First-principles data

hafnium titanate (HfTiO₄) (No. 88) by DFT (LDA) -> cell volume per atom 10.2 A^3/atom
epsilon-iron by PET-MAD-S 1.6 (machine-learned potential) -> cell volume per atom 9.8 A^3/atom; vs experiment: Fe (Im-3m): volume 11.64 Å³/atom (10 K, diffraction)
BaLaNi₂O₆ (No. 123) by DFT-r2SCAN -> cell volume per atom 11.4 A^3/atom
Ga3Al5As8 (P3m1), +1.2% biaxial strain in the (11-20) plane by PET-MAD-S 1.6 (machine-learned potential) -> cell volume per atom 23.3 A^3/atom